Simulation summary

Within PBEsol, NbTaHfC3 [Imm2, no. 44] (under uniaxial strain of -1% in the [100] direction) (remark: without LO-TO splitting) is found to have a highest Γ-point phonon frequency of 655 cm⁻¹.

Within PBEsol, InBNP [R3m, no. 160] (at a pressure of 10 GPa) (remark: without LO-TO splitting) is found to have a highest Γ-point phonon frequency of 1008 cm⁻¹.

Co2STe [P-4m2] was studied in PBEsol (remark: without LO-TO splitting), where its highest Γ-point phonon frequency equals 503 cm⁻¹.

Mg3LiRbO4 [Cm, no. 8] was studied in r2SCAN (remark: without LO-TO splitting), where its highest Γ-point phonon frequency equals 631 cm⁻¹.

Ca3BeO4 [I-42m, no. 121] was studied in r2SCAN (remark: without LO-TO splitting), where its highest Γ-point phonon frequency equals 613 cm⁻¹.

Within r2SCAN, WCoCu [Imm2] (on the lattice of WCoPt) (remark: without LO-TO splitting) is found to have a highest Γ-point phonon frequency of 207 cm⁻¹.

Within SevenNet-0 (machine-learned potential), Pd2PtIn3 [P-3m1] (remark: without LO-TO splitting) is found to have a highest Γ-point phonon frequency of 138 cm⁻¹.

sphalerite (zinc(II) sulfide) (under uniaxial strain of +1% in the [001] direction) was studied in r2SCAN+D4 (remark: without LO-TO splitting), where its highest Γ-point phonon frequency equals 279 cm⁻¹. In the lab, unstrained ZnS (F-43m) shows a highest zone-centre phonon of 276.9 cm⁻¹ (inelastic neutron scattering at room temperature).

Within HSE06, AgPt7 [Fm-3m, no. 225] (remark: without LO-TO splitting) is found to have a highest Γ-point phonon frequency of 216 cm⁻¹.

AgMnF6 [R-3, no. 148] was studied in PBEsol (remark: doubtful: the cells may be in different spin or electronic states, so their differences needn't come from the stated change; without LO-TO splitting), where its highest Γ-point phonon frequency equals 578 cm⁻¹.

Within PET-MAD-S 1.6 (machine-learned potential), Hf4AuGaN2 [P-6m2] (remark: without LO-TO splitting) is found to have a highest Γ-point phonon frequency of 515 cm⁻¹.

TiAg2BeSe4 [I-4, no. 82] (at a pressure of 1 GPa) was studied in CAM-B3LYP (remark: without LO-TO splitting), where its highest Γ-point phonon frequency equals 446 cm⁻¹.

Within PBEsol, TlSrNaCl6 [P312, no. 149] (remark: without LO-TO splitting) is found to have a highest Γ-point phonon frequency of 234 cm⁻¹.

Cu2RhSc [P4/mmm, no. 123] was studied in LDA (remark: without LO-TO splitting), where its highest Γ-point phonon frequency equals 270 cm⁻¹.

Al3GaAsSb3 [R3m, no. 160] was studied in r2SCAN (remark: without LO-TO splitting), where its highest Γ-point phonon frequency equals 357 cm⁻¹.

Ru3Nb2Ti [P4/mmm, no. 123] was studied in PET-OMAD-S (machine-learned potential) (remark: without LO-TO splitting), where its highest Γ-point phonon frequency equals 290 cm⁻¹.

Within PBEsol, Mn2LaSbAs [Cmcm, no. 63] (remark: without LO-TO splitting) is found to have a highest Γ-point phonon frequency of 278 cm⁻¹.

Within PBEsol, InAlPAs [P3m1] (+4.5% shear strain between [1-100] and [0001]) (remark: without LO-TO splitting) is found to have a highest Γ-point phonon frequency of 422 cm⁻¹.

Within PBEsol, GaPd2SrP [I4mm, no. 107] (remark: without LO-TO splitting) is found to have a highest Γ-point phonon frequency of 274 cm⁻¹.

Mn2BaSb2 [I4/mmm, no. 139] (under uniaxial strain of +2% in the [100] direction) was studied in r2SCAN (remark: not the ground state; doubtful; without LO-TO splitting), where its highest Γ-point phonon frequency equals 177 cm⁻¹.

InAuPtLa [R3m, no. 160] was studied in SevenNet-l3i5 (machine-learned potential) (remark: without LO-TO splitting), where its highest Γ-point phonon frequency equals 140 cm⁻¹.

YBi3O4Se2 [Amm2] (+1% biaxial strain in the (001) plane, other dimensions held) was studied in PBEsol (remark: without LO-TO splitting), where its highest Γ-point phonon frequency equals 509 cm⁻¹.

V2Co3Ni [Cmmm] (at 2.5 GPa) was studied in r2SCAN (remark: without LO-TO splitting), where its highest Γ-point phonon frequency equals 317 cm⁻¹.

AuTlI2 [C2/m, no. 12] (uniaxially strained by +1% along [001], zero transverse strain) was studied in PBEsol (remark: without LO-TO splitting), where its highest Γ-point phonon frequency equals 201 cm⁻¹.

Ga2AsSb [Cm, no. 8] was studied in PBEsol (remark: without LO-TO splitting), where its highest Γ-point phonon frequency equals 254 cm⁻¹.

GaRhSr [P4/nmm, no. 129] (ε_biax = +0.75% in the (001) plane) was studied in HSE06 (remark: without LO-TO splitting), where its highest Γ-point phonon frequency equals 227 cm⁻¹.

Hg2SSe [P63mc] was studied in r2SCAN (remark: without LO-TO splitting), where its highest Γ-point phonon frequency equals 253 cm⁻¹.

Within rVV10, Zr3S3SeTe2 [Cm, no. 8] (ε_biax = -3% in the (001) plane) (remark: without LO-TO splitting) is found to have a highest Γ-point phonon frequency of 334 cm⁻¹.

Within r2SCAN, ZrLu3 [Pm-3m, no. 221] (remark: without LO-TO splitting) is found to have a highest Γ-point phonon frequency of 132 cm⁻¹.

Zn2K3F7 [I4/mmm, no. 139] (ε_biax = +1.6% in the (100) plane) was studied in PBEsol (remark: without LO-TO splitting), where its highest Γ-point phonon frequency equals 432 cm⁻¹.

Within MACE-MPA-0 (machine-learned potential), Cu2GeS2Se [Imm2, no. 44] (remark: without LO-TO splitting) is found to have a highest Γ-point phonon frequency of 328 cm⁻¹.

Within PBEsol, TlGeP [P3m1, no. 156] (in the AlGeP lattice) (remark: without LO-TO splitting) is found to have a highest Γ-point phonon frequency of 440 cm⁻¹.